First-principles data

Calculations on a neutral Sn-on-Si antisite (site 4 of 7) in SnSi7 (R3m) (32-atom cell) with GGA-PBE yield a mean outward shift of the defect site's first shell of neighbours of 0.151 Å and a largest shift of a host atom of 0.172 Å.
With GGA-PBE, we obtain for a two-dimensional crystal of W$_{4}$TeSe$_{7}$ (remark: doubtful) a work function of 4.86 eV.
With GGA-PBE, we obtain for AuCu3Sn4 (P-3m1) a formation energy of -0.08 eV/atom.
With MACE-MPA-0 (machine-learned potential), we obtain for K4ZnCd3O6 (#1) a transverse speed of sound in a polycrystal of 2.139 km/s and an elastic Debye temperature of 270.4 K.
Calculations on Al$_{3}$GaAs$_{4}$ (Amm2) with r2SCAN+D3(BJ) (remark: doubtful: it includes the strain energy of another functional's geometry) yield a formation energy of -0.56 eV/atom.
Calculations on K4TaBiSb2O12 (I4/mmm) with SevenNet-l3i5 (machine-learned potential) yield a bulk modulus of 119 GPa.
Calculations on the (100) surface of CsRbO2 (Imm2) (4.2 Å film) with PBE+D3 yield an ionization potential of 1.91 eV.
With SCC-DFTB (tight binding), we obtain for a hcp silver(0001) slab (P6$_{3}$/mmc) (7.0 Å film) a surface energy of 1.12 J/m2. When Ag (Fm-3m) is measured, the mean surface energy is 1.14 J/m².
Calculations on SrGaSiH (P3m1) with PET-OMat-S (machine-learned potential) yield a volume of 18.9 Å³/atom. In experiments on SrGaSiH (P3m1), the volume is 19.00 Å³/atom (diffraction).
With GGA-PBEsol, we obtain for a Ga$_{4}$Sr(100) slab (I4/mmm) (8.8 Å film) a mean distance to the nearest neighbour of 2.755 Å, a distance between the film's outermost nuclei of 6.975 Å and a shortest distance between two atoms of 2.573 Å.
Calculations on Co2AlSi2 (P-3m1) with GGA-PBE yield a calculated band gap of 0.00 eV.
With GGA-PBE, we obtain for a NbTa$_{5}$(100) slab (P2/m) (8.5 Å film) a density of states within about 0.2 eV of the Fermi level of 1.257 states/eV per atom.